We ran RPBE on BiMg2VO6 (Pnma) and found that its volume per atom is 14.3 Å3/atom.

When YTe3 (Cmcm) is calculated with r²SCAN0, the formation energy from the elements is -1.11 eV per atom.

We ran LAK on PdCrO2 (R-3m) and found that its formation energy from the elements is -1.81 eV per atom.

When Fe2GeO4 (Fd-3m) is calculated with HSEsol, the formation energy from the elements is -1.72 eV per atom.

We ran optB88-vdW on URu2Si2 (I4/mmm) and found that its lattice parameter a is 4.167 angstrom and its c-axis lattice parameter is 9.558 angstrom. When it is measured, a = 4.124, c = 9.582 Å (body-centred tetragonal, 4.2 K, quoted earlier experiment).

When zincblende MgS is calculated with r²SCANh, the formation energy from the elements is -1.68 eV per atom. Measurements on MgS (Fm-3m) find a formation enthalpy of -1.8 eV/atom (298 K).

We ran HSE06, corrected for spin-orbit coupling on WB4 (P6_3/mmc) and found that its formation energy from the elements is -0.23 eV per atom.

We ran vdW-DF2 on TeCl4 (C2/c) and found that its volume per atom is 31.7 Å3/atom. As measured, it has a volume of 29.59 Å³/atom (173 K, diffraction).

We ran PET-OMat (a learned potential that was trained on PBE), at its own relaxed structure and not DFT's on half-Heusler HfPdSn and found that its volume per atom is 21.4 Å3/atom. In experiments on it, the volume is 20.83 Å³/atom (diffraction).

We ran MS2 on LuCo3 (R-3m) and found that its spin moment at the Lu site is 0.09 Bohr magnetons and its spin moment at the Co site is 0.78 Bohr magnetons.

When Na2W2O7 (Cmce) is calculated with revPBE, the formation energy from the elements is -2.09 eV per atom. In the lab, it shows a formation enthalpy of -574.8 kcal/mol, or -2.266 eV/atom (298 K).

We ran r²SCAN+D3 on CaMn2O4 (Pbcm) and found that its longitudinal sound speed is 7.11 km/s, its speed of sound (shear) is 4.12 km/s and its θ_D is 614 K.